DFT results

PBE run on CdSiNSb (P3m1, No. 156) finished: volume = 21.8 Å³/atom
LDA run on Ag2In (Cm, No. 8) finished: volume = 17.9 Å³/atom
LDA run on anatase HfO2 (I41/amd, No. 141) finished: volume = 13.6 Å³/atom; vs expt.: HfO2 (P21/c): volume = 11.53 Å³/atom (diffraction)
PBEsol run on Co3NiSi8 (C2/m, No. 12) finished: volume = 12.6 Å³/atom
PBE run on RuBC (P-6m2, No. 187) finished: volume = 9.0 Å³/atom
PET-MAD-S 1.6 (machine-learned potential) run on ordered In0.625Al0.375N (P3m1, No. 156) finished: volume = 13.5 Å³/atom
MACE-MPA-0 (machine-learned potential) run on ordered Sn0.25Si0.75S2 (Pmmm, No. 47) finished: volume = 20.0 Å³/atom
GFN1-xTB (tight binding) run on NbMo3S8 (Imm2, No. 44), -1.6% axial strain in the [100] direction finished: volume = 17.1 Å³/atom